compound	space group	case	functional	Ce³⁺ emission bandwidth at room temperature (each of the two bands) [meV]
Gd2LuYSi2O10	P-1	site: Gd1	a calculation of Ce³⁺'s light (r²SCAN+U ΔSCF and a learned potential's force constants)	366
orthorhombic Ca3Lu8O16Sr	Pmn21, orthorhombic	site: Ca1	a calculation of Ce³⁺'s light (r²SCAN+U ΔSCF and a learned potential's force constants)	227
Gd2Si2O7	P21/c	-	a calculation of Ce³⁺'s light (r²SCAN+U ΔSCF and a learned potential's force constants)	326
La2LuMgSi2O9F	P1	-	a calculation of Ce³⁺'s light (r²SCAN+U ΔSCF and a learned potential's force constants)	214
monoclinic Al13Ca3Gd9N4O44Si7	C2, monoclinic	-	a calculation of Ce³⁺'s light (PBEsol ΔSCF and a learned potential's force constants)	287
monoclinic GdLuO5Si	P21/c, monoclinic	-	a calculation of Ce³⁺'s light (PBEsol ΔSCF and a learned potential's force constants)	303
LaGdSiO5	P21/c	site: Gd	a calculation of Ce³⁺'s light (r²SCAN+U ΔSCF and a learned potential's force constants)	254
orthorhombic CaN2Si	P212121, orthorhombic	-	a calculation of Ce³⁺'s light (PBEsol ΔSCF and a learned potential's force constants)	221
trigonal Li2O4SiSr	P3121, trigonal	-	a calculation of Ce³⁺'s light (r²SCAN+U ΔSCF and a learned potential's force constants)	248